Simulation summary

* TiAs₂O₆Cl₂ in P-3: SCAN0 calculated smallest direct gap 5.657 eV
* Li₂Ga₂STe₃ in C2: r²SCAN calculated smallest direct gap 2.339 eV
* Ba₂LaBiO₆ in C2/m: HSE12 calculated smallest direct gap 4.497 eV [experiment: optical gap 1.77 eV (monoclinic double perovskite, powder, diffuse reflectance)]
* Y₂Sc₂AlN₅ in R3m: CAM-B3LYP+SOC calculated smallest direct gap 4.987 eV, G_H 122.0 GPa, E_Hill 305.4 GPa, elastic stiffness constant C11 376.9 GPa, elastic stiffness constant C12 140.9 GPa, elastic stiffness constant C13 90.39 GPa
* α-quartz silicon(IV) oxide in P3₂21, uniaxial [0001] strain of +1.5%: GGA-PBEsol calculated smallest direct gap 5.981 eV [experiment: unstrained SiO2 (P42/mnm): optical gap 8.75 eV (single crystal, 290 K, optical absorption threshold)]
* Ga₄PAs₃ in I-42m, constrained to the Al₄PAs₃ lattice: ωB97X calculated smallest direct gap 5.611 eV [experiment: Ga4PAs3 (alloy, F-43m): band gap 1.72 eV (film, photoluminescence)]
* Ga₂Al₂P₃Sb in C2, at 3 GPa: DD-RSH-CAM calculated smallest direct gap 1.740 eV
* Bi₂OS₂ in P4/nmm: HSEsol calculated smallest direct gap 1.317 eV [experiment: band gap 0.99 eV (tetragonal layered, CeOBiS2 type, powder, diffuse reflectance)]
* In3GaSe3S in Cm, at 4 GPa: r2SCAN0 calculated smallest direct gap 2.245 eV
* Sc₄Se₃STe₂ in C2: r2SCAN+SOC calculated smallest direct gap 1.301 eV
* TiSe₂Br₂ in C2/m: GW (G0W0 from PBEsol) calculated smallest direct gap 1.783 eV
* MoW₃O₁₂ in Pm, (001) plane strained biaxially by -0.8%: r²SCAN (remark: doubtful: two programs disagree under PBEsol) calculated smallest direct gap 1.739 eV
* LiAgPb₂I₆ in R3, at 6 GPa: DFT-LDA calculated smallest direct gap 2.298 eV
* irarsite (IrAsS) in P2₁3: HSE calculated smallest direct gap 3.046 eV
* Mg₂GaPN₄ in Pmn2₁, (001) plane strained biaxially by +1.6%: M05 calculated smallest direct gap 5.027 eV
* LiYPdGe in F-43m, constrained to the LiYPdSn lattice: HSE calculated smallest direct gap 0.849 eV
* 3R-indium(II) selenide: rev-vdW-DF2 calculated smallest direct gap 0.160 eV [experiment: smallest direct gap 1.35 eV (rhombohedral)]
* rock-salt CaTe in Fm-3m, -3.6% biaxial strain in the (001) plane: GW (G0W0 from PBE) calculated smallest direct gap 3.682 eV
* Li₂LuBiTe₄ in P2/m: HSE calculated smallest direct gap 2.041 eV
* Ag₂Bi₂O₂SSe in P4mm: DFT-LDA calculated smallest direct gap 0.547 eV
* RbAgZnO₂ in I4mm: HSE calculated smallest direct gap 1.381 eV
* BaScSiF in P4/nmm, (100) plane strained biaxially by -1.5%: evGW0@PBEsol calculated smallest direct gap 1.815 eV
* MgLa₂HfO₆ in R3: RS-DDH calculated smallest direct gap 7.018 eV
* RbK₂H₂F in I4/mmm, (001) plane strained biaxially by -0.75%: HSE calculated smallest direct gap 4.960 eV